Task: estimate the DFT-PBEsol result for Pb$_2$ZrSnO$_6$ (Amm2, no. 38) (ε$_{biax}$ = -2% in the (100) plane).
Answer: calculated direct band gap 2.614 eV

Task: estimate the DFT-r2SCAN result for YSc$_4$InN$_6$ (Cm, no. 8) (-4.5% axial strain in the [010] direction).
Answer: calculated direct band gap 0.888 eV

Task: estimate the mBJ result for ordered Cs$_{0.5}$Rb$_{0.5}$PbI$_3$ (P4/mmm, no. 123).
Answer: calculated direct band gap 1.794 eV

Q: What does GW (G0W0 from PBE) give for GaAl$_2$P$_2$As (P3m1, no. 156)?
A: The calculated direct band gap is 2.769 eV.

Task: estimate the HSE06@PBE result for TlGaSeTe (Fmmm, no. 69) (-1.6% axial strain in the [100] direction).
Answer: calculated direct band gap 0.612 eV

Q: What does rev-vdW-DF2 give for Se$_5$S (P1, no. 1) (-1% axial strain in the [001] direction)?
A: The calculated direct band gap is 0.740 eV.

Q: What does DFT-HSE06 give for ZrTi3O8 (Pmmm)?
A: The calculated direct band gap is 3.301 eV.

Q: What does PBE+D2 give for AlB7N8 (Cmm2)?
A: The calculated direct band gap is 3.990 eV.

Q: What does DFT-PBE give for Ba$_2$ScNbO$_6$ (Pmm2, no. 25) (ε$_{biax}$ = +2.4% in the (010) plane)?
A: The calculated direct band gap is 1.647 eV.

Task: estimate the GW (G0W0 from PBE) result for wurtzite SiC (+2.4% [1$\bar{1}$00] uniaxial strain, lateral dimensions fixed).
Answer: calculated direct band gap 4.774 eV
As measured, unstrained SiC (3C, F-43m) has a smallest direct gap of 6.0 eV (298 K).

Task: estimate the DFT-PBE result for ordered MgBr$_{1.5}$I$_{0.5}$ (P$\bar{6}$m2, no. 187).
Answer: calculated direct band gap 1.509 eV

Task: estimate the GW (G0W0 from PBE) result for ordered Sc$_{0.75}$Al$_{0.25}$N (Cmmm, no. 65) (ε$_{biax}$ = +1.6% in the (001) plane).
Answer: calculated direct band gap 1.140 eV

Task: estimate the DFT-PBE result for ZrWO$_5$ (Pmm2, no. 25) (at 10 gigapascals).
Answer: calculated direct band gap 1.076 eV

Q: What does PBE0@PBE give for HfZrSi2O8 (I-4m2) (+1.5% biaxial strain in the (001) plane)?
A: The calculated direct band gap is 8.107 eV.

Task: estimate the HSE06@PBE result for rock-salt AgCl (ε$_{biax}$ = -3% in the (111) plane).
Answer: calculated direct band gap 4.115 eV
In the lab, unstrained AgCl (Fm-3m) shows a smallest direct gap of 5.15 eV.

Q: What does r²SCAN+rVV10 give for Sc$_5$AlN$_6$ (P$\bar{6}$m2, no. 187)?
A: The calculated direct band gap is 1.846 eV.

Task: estimate the DFT-r2SCAN result for orthorhombic BaTiO$_3$.
Answer: calculated direct band gap 3.416 eV
Experimentally, BaTiO3 (P4mm) has a smallest direct gap of 3.05 eV (298 K, optical absorption).

Q: What does DFT-PBEsol give for ferroelectric orthorhombic HfO$_2$ (ε$_{biax}$ = +1% in the (001) plane)?
A: The calculated direct band gap is 4.558 eV.
As measured, unstrained HfO2 (monoclinic, P21/c) has a smallest direct gap of 5.61 eV (powder, 300 K, diffuse reflectance).

Q: What does DFT-PBE give for CaPbF$_4$ (P4/mmm, no. 123)?
A: The calculated direct band gap is 4.799 eV.

Q: What does DFT-r2SCAN give for Cs2KSbI6 (Fm-3m)?
A: The calculated direct band gap is 2.633 eV.

Task: estimate the DFT-HSE06 result for MgHgS2 (R3m).
Answer: calculated direct band gap 1.658 eV

Q: What does PBE0 give for cubic perovskite PbSnO3 (Pm-3m)?
A: The calculated direct band gap is 4.634 eV.
In the lab, PbSnO3 (Fd-3m) shows a band gap of 2.8 eV (powder, UV-vis diffuse reflectance).

Q: What does DFT-PBEsol give for ZnCO3 (R-3c) (on the lattice of CdCO3)?
A: The calculated direct band gap is 2.948 eV.

Task: estimate the HSE06@PBE result for ordered In$_{0.4}$Ga$_{0.6}$P$_{0.6}$As$_{0.4}$ (Cm, no. 8) (ε$_{biax}$ = -2.25% in the (100) plane).
Answer: calculated direct band gap 1.282 eV

Task: estimate the DFT-HSE06 result for K2NiF6 (Fm-3m) (on the lattice of Rb2NiF6).
Answer: calculated direct band gap 4.193 eV

Task: estimate the DFT-HSE06 result for ScGaAs2O8 (P-4).
Answer: calculated direct band gap 5.782 eV

Q: What does rVV10 give for rock-salt MgS (Fm$\bar{3}$m, no. 225)?
A: The calculated direct band gap is 3.852 eV.

Q: What does rev-vdW-DF2 give for ordered W$_{0.5}$Mo$_{0.5}$S$_{0.25}$Se$_{1.75}$ (P3m1, no. 156)?
A: The calculated direct band gap is 0.878 eV.

Q: What does HSE06@PBE give for chalcopyrite AgAlSe$_2$ (I$\bar{4}$2d, no. 122) (+3% equibiaxial strain in (110), other strain components zero)?
A: The calculated direct band gap is 1.937 eV.
In the lab, unstrained AgAlSe2 (I-42d) shows a band gap of 2.55 eV.

Q: What does WC give for Pb4SSeTe2 (Pm)?
A: The calculated direct band gap is 0.390 eV.

Q: What does DFT (LDA) give for ZrSi3C4 (P3m1)?
A: The calculated direct band gap is 0.855 eV.

Q: What does GW (G0W0 from LDA) give for H (I4/mmm, no. 139) (+1.2% axial strain in the [001] direction)?
A: The calculated direct band gap is 15.22 eV.
Experimentally, H2 (solid, P63/mmc) has an optical gap of 10.9 eV (electronic excitation threshold at zero pressure).